DFT results

crystal  space group  case  theory  remark  result  observed
Nb2CN  P3m1, trigonal  Ta substituting for Nb (Ta_Nb) (site 1 of 6), 5.56% Ta  DFT-PBE  -  mean density of states in a window of roughly ±0.4 eV centred on EF 0.401 states/eV per atom  -
zinc-blende InAs (1 1 0) surface  F-43m, cubic  17.2 Å film  DFT-PBEsol  -  electron affinity (EA) 4.46 eV  electron affinity = 4.9 eV (single crystal, (110) face, photoelectric threshold minus gap)
SrPtGe3  I4mm, tetragonal  neutral Sr vacancy defect (Vac_Sr), 25-atom cell  DFT-PBEsol  -  average nearest-neighbor outward relaxation at the defect site -0.032 Å; maximum displacement of a host atom from its unrelaxed position 0.088 Å  -
hexagonal Lu2O3 (0001) surface  -  11.4 Å film  PBE+D3(BJ)  -  electron affinity (EA) 2.81 eV  Lu2O3 (Ia-3): electron affinity = 2 eV
Zn3Al2S6  R3, rhombohedral  As substituting for S (As_S) (site 3 of 4), 1 in 18  PBE0@PBE  -  calculated gap between the highest occupied and lowest unoccupied levels 2.361 eV; total magnetization of the cell 1 μB; maximum spin magnetic moment on a single atom 0.281 μB  -
Hf2SSe2Te  P3m1  neutral S-on-Te antisite, 24-atom cell  r2SCAN+D3(BJ)  -  average nearest-neighbor outward relaxation at the defect site -0.081 Å; maximum displacement of a host atom from its unrelaxed position 0.083 Å  -
InCuGa2O4  P-6m2, hexagonal  P substituting for O (P_O) (next to 1 Cu and 3 Ga), 1 in 16  DFT-PBEsol  -  unit-cell parameter a 3.009 Å; unit-cell parameter c 12.48 Å; mean distance between the dopant and its 4 nearest neighbours 2.210 Å; volume change per atom 4.014 %  -
ordered W0.5Mo0.5SSe  P3m1, trigonal  -  DFT (LDA)  -  calculated widest DOS gap near the Fermi level EF 0.658 eV; calculated gap between the highest occupied and lowest unoccupied levels 0.658 eV  W0.5Mo0.5SSe (alloy, P63/mmc): optical gap = 1.74 eV (nanostructure, UV-Vis absorbance)
ordered SnSSe0.5Te0.5  P3m1, trigonal  Sb substituting for Te (Sb_Te), under -0.75% of biaxial strain in the (0001) plane (on the ordered crystal's own axes), 1 in 4  PBE+D3  -  mean density of states in a window of roughly ±0.4 eV centred on EF 0.287 states/eV per atom  -
ordered Sn0.25Ge0.125Si0.625  R3m, rhombohedral  neutral Sn on the Ge site (Sn_Ge), 32-atom cell, from the pure elements  MACE-MPA-0 (machine-learned potential)  -  formation energy E_f 0.16 eV  -
Zr2CAl MAX phase  P63/mmc  (10-10) surface, 5.7 Å film  DFT-r2SCAN  -  surface energy σ 2.17 J/m²  -
1T-TaS2  P-3m1, trigonal  sheet, 5 layers  DFT (LDA)  -  mean density of states in a window of roughly ±0.2 eV centred on EF 0.484 states/eV per atom  -
MgMnGe (1 0 0) surface  P4/nmm, tetragonal  5.8 Å film  SevenNet-l3i5 (machine-learned potential)  -  surface energy σ 0.96 J/m²  -
YAl2Ge2  P-3m1, trigonal  Si substituting for Ge (Si_Ge), 1 in 12  DFT-r2SCAN  -  mean density of states in a window of roughly ±0.4 eV centred on EF 0.296 states/eV per atom  -
SnBiSbTe4  R3m, rhombohedral  sheet, 2 layers  DFT-HSE06  doubtful  ionization potential (IP) 4.95 eV  -
SnHgSe2  Cm, monoclinic  sheet, 3 layers  PBE+D3  -  electron affinity (EA) 4.72 eV  -